In the lab, TiRh3 (Pm-3m) shows a volume of 13.96 Å³/atom (diffraction). According to r2SCAN, TiRh3 (Pm-3m) has a cell volume per atom of 13.9 Å³/atom.